compound	symmetry	case	measured	method	remark	result
pseudobrookite TiSc2O5	-	element: O	-	DFT (r2SCAN)	-	formation energy of a surface O vacancy 6.12 eV
CdZnTe2	I-42d	-	-	hybrid DFT (HSE06)	-	calculated electronic band gap 1.8 eV
tetragonal BZO (BaZrO3)	I4/mcm	-	BaZrO3 (Pm-3m): shear modulus 97.2 GPa (polycrystal, 96% dense, 298 K), Young's modulus 240.5 GPa (polycrystal, 96% dense, 298 K)	DFT (r2SCAN)	-	elastic shear modulus 96 GPa; Young's modulus (Y) 240 GPa
Rb2InGe4As7	Cm	(20-1) surface	-	r²SCAN+rVV10	perhaps lowered by a distortion	surface energy σ 0.5 J m-2
Sb4Se3S3	Pmc21	-	Sb4Se3S3 (alloy, Pnma): band gap 1.33 eV (nanostructure, optical absorption)	DD-r²SCANH with spin-orbit coupling	-	calculated electronic band gap 1.4 eV
orthorhombic La2Sr2O5	Cmce	V_O^0 center, O-rich growth conditions	-	hybrid DFT (HSE06)	-	formation energy E_f 6.2 eV
Ca2BiO2(PO4)	Cmc21	neutral O vacancy	-	DFT (r2SCAN)	-	total magnetic moment change ΔM upon vacancy formation 0.00 μ_B
monoclinic Ag3Pd6Te	P21/m	-	-	DFT (r2SCAN)	-	energy cost of the most favourable interchange of two atoms of different species 0.01 eV
TbBiTe3	R3m	-	-	r²SCAN+rVV10	-	density 7.21 g cm⁻³; formation energy with respect to competing phases 25 meV/atom
paracostibite (cobalt sulfoantimonide)	-	-	band gap 0.69 eV (polycrystal, Arrhenius slope of the intrinsic resistivity above 700 K)	r²SCAN+rVV10	-	calculated electronic band gap 0.6 eV
monoclinic VCuO3	C2/c	-	-	DFT (r2SCAN)	-	cell volume per atom 15 A^3/atom
rhombohedral Ra3Sb2O8(11-20) slab	R-3m	-	-	DFT (r2SCAN)	-	surface energy σ 0.6 J m-2
cubic Cu7TlSb8F48	Fm-3m	-	-	DFT (r2SCAN)	-	cell volume per atom 17 A^3/atom
triclinic Ta8La7SbO8N16	P1	-	-	hybrid DFT (HSE06)	-	cell volume per atom 13 A^3/atom
trigonal Bi3SeBr7	P3m1	-	-	a search for hops corrected in HSE06 (with a learned potential, which alone relaxed some or all structures)	here with no correction for the supercell's size	HSE06 migration energy for vacancy-mediated Br diffusion along the most favorable pathway 0.345 eV
triclinic SrZnFeP2O8	P-1	-	-	hybrid DFT (HSE06)	the magnetic order is undecided	maximum local magnetic moment 3.43 μ_B; μ_0M_s 0.00 T; FM stabilisation energy against the most favourable competing order -1 meV per magnetic atom
rhombohedral IrNdI	R-3m	-	-	rev-vdW-DF2	4f moments left out	magnetic moment per atom 0.0 Bohr magnetons per atom
cubic perovskite strontium metasilicate	-	-	bulk modulus 211 GPa (diamond-anvil cell P-V data)	r²SCAN+rVV10	-	compression modulus 234 GPa
Fe13Ge2	C2/m	-	-	DFT (r2SCAN)	-	formation enthalpy -0.1 eV atom⁻¹
LaY3O6	Ia-3	(111) surface	-	DFT (r2SCAN)	-	surface energy σ 0.9 J m-2
orthorhombic Pt2Tb3Si3	Cmcm	-	-	DFT (r2SCAN)	-	cell volume per atom 20 A^3/atom
orthorhombic IrRhO4(1 3 0) slab	Cmmm	-	-	DFT (r2SCAN)	-	surface energy σ 1.9 J m-2
orthorhombic SnLa2O	Cmcm	-	-	a search for surface states (r²SCAN+rVV10, from the crystal's gap and with no slab)	with no slab calculated	calculated surface Eg with a semi-local functional 0.00 eV
orthorhombic NbTaMnO6(1 2 1) slab	P21212	-	-	DFT (r2SCAN)	-	surface energy σ 1.1 J m-2